Formula  Symmetry  Method  Result  measured
SbP2O6  Cmcm  r2SCAN  computed Eg (with SOC) 0.00 eV  -
Cd2P6O17  P2_1/c  r2SCAN  mean atomic volume 14.2 Å^3/atom  volume 14.00 Å³/atom (diffraction)
C6H12N2S2  P2_1/c  r2SCAN+rVV10  S 3p orbital occupancy per atom 4.1; centre of gravity of the occupied S 3p states with respect to the top of the valence band -2.21 eV  -
AuPt2Y2  P4/mbm  r2SCAN  Y 4d orbital occupancy per atom 2.0; band center ε_4d − EF of occupied Y states -3.23 eV; Pt 5d orbital occupancy per atom 9.1; band center ε_5d − EF of occupied Pt states -3.48 eV; Au 5d orbital occupancy per atom 9.7; band center ε_5d − EF of occupied Au states -4.47 eV  -